{"compound": "rhombohedral Cd1 N1 Se3", "space_group": "R-3", "method": "HISS", "calculated E_gap [eV]": 0.00}
{"compound": "Pb4SSe2Te", "space_group": "P4/mmm", "system": "-0.5% biaxial strain in the (001) plane", "method": "DFT-HSE06", "calculated E_gap [eV]": 0.52}
{"compound": "rhombohedral Al4 As4 In1 Sb1", "space_group": "R3m", "system": "-0.5% biaxial strain in the (11-20) plane", "method": "HSEsol+SOC", "calculated E_gap [eV]": 1.12}
{"compound": "Ni3In2Bi", "space_group": "P6/mmm", "method": "DFT-r2SCAN", "ΔHf [eV/atom]": -0.07}
{"compound": "tetragonal At1 Cd2 P1", "space_group": "I-42d", "method": "DFT-r2SCAN", "ΔHf [eV/atom]": -0.44}
{"compound": "trigonal Bi1 Tl4", "space_group": "P-3m1", "method": "HISS", "electronic DOS in a window of about ±0.2 eV centered on the Fermi energy [states/eV per atom]": 0.379}
{"compound": "trigonal potassium bismuth disulfide (KBiS2)", "space_group": "P-3m1", "experiment": "KBiS2 (R-3m): band gap 1.55 eV (powder, diffuse reflectance)", "method": "HISS", "calculated E_gap [eV]": 2.15}
{"compound": "rhombohedral Ag3 Ni2", "space_group": "R-3m", "method": "DFT-PBEsol", "volume per atom [Å^3/atom]": 14.2}
{"compound": "tetragonal Co2 Fe1 Sb1", "space_group": "I4/mmm", "method": "HSE12s", "remark": "doubtful: the cell isn't fully relaxed", "volume per atom [Å^3/atom]": 14.3}
{"compound": "rhombohedral Cl6 Ge1 Na2 Sn1", "space_group": "R3", "system": "on the lattice of Na2SnGeBr6", "method": "DFT-HSE06", "remark": "doubtful: a control may not isolate what it is meant to, or may not be quite as described; without LO-TO splitting", "ω_max(Γ) [cm-1]": 312}
{"compound": "KLaIn2I6", "space_group": "R3", "method": "GW (G0W0@r²SCAN)", "calculated E_gap [eV]": 4.23}
{"compound": "cubic Ge1 Ir1 Ta1", "space_group": "F-43m", "method": "DFT-r2SCAN", "ΔHf [eV/atom]": -0.72}
{"compound": "TiV2MoO6", "space_group": "R3", "method": "TASK", "remark": "doubtful", "net magnetization [Bohr magnetons per atom]": 0.20}
{"compound": "orthorhombic N3 Ti4", "space_group": "Cmmm", "system": "-1.5% uniaxial strain along [010]", "method": "HSEsol", "calculated E_gap [eV]": 0.00}
{"compound": "monoclinic Ba2 La1 O6 Ta1", "space_group": "C2/m", "system": "at 2.5 GPa", "method": "DFT-r2SCAN", "volume per atom [Å^3/atom]": 15.9}
{"compound": "tetragonal C4 Mo1 Ti3", "space_group": "I4/mmm", "method": "DFT-r2SCAN", "electronic DOS in a window of about ±0.2 eV centered on the Fermi energy [states/eV per atom]": 0.289}
{"compound": "rhombohedral Cu1 N2 V1", "space_group": "R-3m", "method": "BLYP", "electronic DOS in a window of about ±0.2 eV centered on the Fermi energy [states/eV per atom]": 0.433, "average Fermi velocity [10⁵ m/s]": 2.181}
{"compound": "triclinic Al2 Be1 Se1 Te3", "space_group": "P1", "method": "DFT-r2SCAN", "average electron effective mass [m0]": 0.36}
{"compound": "rhombohedral I6 K2 Rb1 Y1", "space_group": "R-3", "method": "PET-OMat-S (machine-learned potential)", "ΔHf [eV/atom]": -1.60}
{"compound": "rhombohedral Al1 As1 B1 Sb1", "space_group": "R3m", "method": "PET-OMAD-S (machine-learned potential)", "remark": "without LO-TO splitting", "ω_max(Γ) [cm-1]": 541}
{"compound": "tetragonal Be1 Cd2 S2 Te1", "space_group": "I-4m2", "method": "DD-PBE0", "calculated lowest direct band-gap energy E_dir [eV]": 1.790}
{"compound": "tetragonal Au1 La2 Sb1", "space_group": "P4/mmm", "method": "vdW-DF3-opt1", "ΔHf [eV/atom]": -0.94}
{"compound": "Hf4P", "space_group": "Pm-3m", "method": "DFT (LDA)", "electronic DOS in a window of about ±0.2 eV centered on the Fermi energy [states/eV per atom]": 1.067}
{"compound": "hexagonal rubidium cadmium trichloride (RbCdCl3)", "space_group": "P6_3/mmc", "system": "+1.5% biaxial strain in the (10-10) plane", "method": "r²SCAN+D3(BJ)-ATM+SOC", "strain energy [meV atom⁻¹]": 1.513, "direction-averaged in-plane stress σip (positive for tension) [GPa]": 0.550}